First-principles data

compound & space group & case & method & remark & volume [Å3/atom] & measured \\
\hline
α-Zn2V2O7 & - & - & PET-OMat-S (machine-learned potential) & - & 14.1 & Zn2V2O7 (C2/m): volume 12.71 Å³/atom (diffraction) \\
Cd1 Hg1 S3 Se1 Zn2 & Cm, monoclinic & - & r2SCAN & - & 23.3 & - \\
NiAs-type TiTe & P63/mmc & - & PBEsol & - & 20.4 & volume 20.34 Å³/atom (diffraction) \\
Cu2 Se3 Si1 & Cc, monoclinic & - & PBEsol & doubtful: it relaxed to a cell whose proportions differ from the given one's by over 8% & 20.4 & - \\
ScOF & R-3m & - & MACE-MPA-0 (machine-learned potential) & - & 11.1 & ScOF (P21/c): volume 11.46 Å³/atom (diffraction) \\
L12 TiPd3 & - & -2.4% [111] uniaxial strain & r2SCAN & - & 14.6 & unstrained TiPd3 (Pm-3m): volume 13.94 Å³/atom (diffraction) \\
CuAu-type CuGaS2 & - & - & SevenNet-0 (machine-learned potential) & - & 19.1 & CuGaS2 (I-42d): volume 18.75 Å³/atom (diffraction) \\
Mn2AlB2 MAB phase & Cmmm, orthorhombic & - & PBEsol & - & 8.8 & volume 9.35 Å³/atom (diffraction) \\
tin cadmium sulfide (Sn3CdS4) & P-43m, cubic & - & LDA & - & 29.8 & - \\
Co2PtCu4 intermetallic & Imm2, orthorhombic & - & EAM (force field) & - & 11.8 & - \\
manganese iron germanide (MnFeGe) & Pmmn, orthorhombic & - & PBEsol & - & 12.6 & - \\
Bi5 C1 N4 & I4/m, tetragonal & - & PET-OMAD-S (machine-learned potential) & - & 17.2 & - \\
CuIrNiAl intermetallic & Pmmm, orthorhombic & - & MS-B86bl & - & 12.3 & - \\
Cd2 Mg2 S3 Se1 & C2, monoclinic & - & r2SCAN & - & 24.8 & - \\
Ba3 Ge3 Pb2 Sn1 Sr3 & C2, monoclinic & - & GAM & - & 38.2 & - \\
CoNi4Au3 intermetallic & Cmmm, orthorhombic & - & EAM (force field) & - & 13.3 & - \\